## monoclinic F6SrTe (space group C2/m)
hybrid DFT (HSE06) results
V/N: 22.7 Å³/atom

## tetragonal AsO8VY2 (space group I-4m2)
PET-OMat-S+D3(BJ) (machine-learned potential) results
V/N: 13.4 Å³/atom

## monoclinic ordered In0.25Al0.375Ga0.375Te0.5S0.5 (space group Cm)
r2SCAN+D3(BJ) results
V/N: 27.0 Å³/atom

## LaZnAl (space group C2/m)
r2SCAN+D3(BJ) results
V/N: 22.6 Å³/atom

## monoclinic Cd4PdPt6Y4Zn (space group Cm)
PET-MAD-S 1.6 (machine-learned potential) results
V/N: 20.1 Å³/atom

## tetragonal AlBaOSr2 (space group P4/mmm)
DFT (r2SCAN) results
V/N: 29.2 Å³/atom

## tetragonal AsNdOZn (space group P4/nmm)
MACE-MPA-0 (machine-learned potential) results
V/N: 18.3 Å³/atom

## orthorhombic CaCuO2 (space group Cmmm)
PET-OMat-S (machine-learned potential) results
V/N: 12.4 Å³/atom

## InAlSe2 (space group R3m)
DFT-PBEsol results
V/N: 22.6 Å³/atom

## HfFe5 (space group F-43m)
DFT-PBEsol results
V/N: 12.5 Å³/atom

## LiLuS2 (space group I41/amd)
r2SCAN+D3(BJ) results
V/N: 19.0 Å³/atom

## tetragonal Cu4ScY5 (space group P4/mmm)
PET-OMat-S (machine-learned potential) results
V/N: 22.4 Å³/atom

## tetragonal Fe2NiPd5 (space group I4/mmm)
EAM (force field) results
V/N: 13.7 Å³/atom

## Cs3RbAg2PAs (space group Pm)
DFT (r2SCAN) results
V/N: 35.2 Å³/atom

## orthorhombic ordered MgS0.2Se0.8 (space group Imm2)
DFT-PBEsol results
V/N: 25.4 Å³/atom

## hexagonal Hf2P2Pd (space group P63/mmc)
MACE-MPA-0 (machine-learned potential) results
V/N: 16.9 Å³/atom

## RbK2TiCl6 (space group R-3)
hybrid DFT (HSE06) results
V/N: 31.8 Å³/atom

## orthorhombic GePbSr (space group Pnma)
DFT-PBEsol results
V/N: 28.6 Å³/atom

## rhombohedral BaO3Zr (space group R-3)
hybrid DFT (HSE06) results
V/N: 16.3 Å³/atom
measured: BaO3Zr (Pm-3m): volume = 14.73 Å³/atom (diffraction)

## cubic Al12Ru (space group Im-3)
DFT (r2SCAN) results
V/N: 16.0 Å³/atom

## tetragonal Au8Nb (space group I4/mmm)
DFT (r2SCAN) results
V/N: 17.6 Å³/atom

## rhombohedral MgOSc2 (space group R3m)
DFT-PBEsol results
V/N: 17.0 Å³/atom

## monoclinic CaI3Tl (space group P21/m)
rVV10 results
V/N: 41.3 Å³/atom

## rhombohedral Ge (space group R-3m)
AM05 results
V/N: 19.1 Å³/atom
measured: Ge (Fd-3m): volume = 22.64 Å³/atom (298 K, diffraction)